Simulation summary

HSEsol run on InTe (010) (C2/m), 8.8 Å film finished: electron affinity = 4.37 eV
PET-OMat-S (machine-learned potential) run on Na6ZnGa2 (C2/m) (remark: doubtful) finished: V/N = 26.9 Å^3/atom
DFT-r2SCAN run on half-Heusler ScNiSb (110), 6.4 Å film (remark: doubtful: it includes the strain energy of another functional's geometry) finished: surface formation energy = 1.53 J m⁻²
DFT-PBEsol run on CuO (101) (P4_2/mmc), 5.0 Å film finished: average nearest-neighbour interatomic distance = 1.848 Å, separation of the film's two opposite outermost atomic planes = 3.539 Å, shortest interatomic distance d_min = 1.823 Å
PET-OMat-S (machine-learned potential) run on MnFe2Pt3Ni6 (Pmm2) finished: bulk modulus B_0 = 153 GPa
PBE+D3 run on BaAu2O4 (I41/a) finished: E_f = -1.14 eV/atom
DFT-PBEsol run on MnZn (Pm-3m), neutral Zn vacancy (V_Zn), 32-atom cell, Zn-rich finished: formation energy E_f = 1.79 eV
DFT-PBEsol run on TaNb3C4 (P-6m2) finished: a = 3.673 Å, lattice parameter c = 8.798 Å
PBE+D4 run on mullite-type Bi2Al4O9 finished: calculated widest gap in the density of states around E_F = 2.438 eV, calculated E_gap (HOMO-LUMO) = 2.438 eV
DFT-PBE run on HfTiO4 (P-42_1m) (remark: doubtful: it includes the strain energy of another functional's geometry) finished: E_f = -3.28 eV/atom [measured: HfTiO4 (orthorhombic alpha-PbO2 type, disordered, Pbcn): formation enthalpy -3.513 eV/atom (powder, 298 K, oxide-melt solution calorimetry with tabulated oxide enthalpies)]
MACE-MPA-0 (machine-learned potential) run on Cu2AlGaS4 (I-4), neutral Al-on-Ga antisite, 32-atom cell, from the pure elements finished: formation energy E_f = -0.92 eV
DFT-PBEsol run on BaPbTi2O6 (Pmm2) (remark: doubtful: it relaxed to a cell whose proportions differ from the given one's by over 8%) finished: V/N = 12.7 Å^3/atom
B3PW91 run on Al4SbAs3 (P-43m) finished: calculated energy gap = 1.91 eV
PBE+D3(BJ) run on Ta3NbS8 (C2/m), neutral Nb on the Ta site (Nb_Ta) (site 1 of 2), 24-atom cell, from the pure elements finished: formation energy E_f = 0.02 eV
SevenNet-0 (machine-learned potential) run on ReO3-type AlF3 finished: V/N = 12.0 Å^3/atom [measured: AlF3 (R-3c): volume 10.92 Å³/atom (diffraction)]
DFT-PBEsol run on ScPdZn (100) (Cmcm), 4.3 Å film finished: near-Fermi-level density of states (DOS, window half-width ≈ 0.2 eV) = 0.779 states/eV per atom
rev-vdW-DF2 run on SiGe (11-20) (P3m1), 4.0 Å film, hydrogen-capped (remark: doubtful: it includes the strain energy of another functional's geometry) finished: surface formation energy with respect to the bulk and H2 molecules = 0.343 J m⁻²
PBE+D3 run on ZnAl2 (P-3m1), substitutional Si impurity at the Al site (Si_Al) (next to 12 Al), 1 in 16 (remark: doubtful: it includes the strain energy of another functional's geometry) finished: energy of substitution = 0.27 eV
DFT-PBEsol run on InGa2AlO6 (R3) finished: average high-frequency dielectric constant = 4.247, static refractive index n(0) averaged over directions = 2.061, birefringence n_∥ − n_⊥ relative to the optic axis = -0.054
DFT-PBEsol run on ThRu2Ge2 (I4/mmm) finished: V/N = 17.8 Å^3/atom
optB86b-vdW run on hematite (Fe2O3) finished: near-Fermi-level density of states (DOS, window half-width ≈ 0.2 eV) = 1.333 states/eV per atom, electron spin polarization in an energy window around E_F = -32.73 %, maximum local spin moment = 3.017 Bohr magnetons [measured: ordered moment 5 μB (α, corundum, for Fe)]
DFT-PBE run on CoFe (Cmme), (010) surface, 4.0 Å film finished: near-Fermi-level density of states (DOS, window half-width ≈ 0.2 eV) = 0.979 states/eV per atom, electron spin polarization in an energy window around E_F = -67.29 %, maximum local spin moment = 2.743 Bohr magnetons
PET-OMat-S (machine-learned potential) run on CoNiSi2 (001) (P2_1), 4.4 Å film finished: surface formation energy = 1.27 J m⁻²
MACE-MPA-0 (machine-learned potential) run on rock-salt InP (001) (Fm-3m), 13.8 Å film finished: surface formation energy = 0.26 J m⁻² [measured: InP (F-43m): surface energy 0.86 J/m² ((110) face, fracture surface energy)]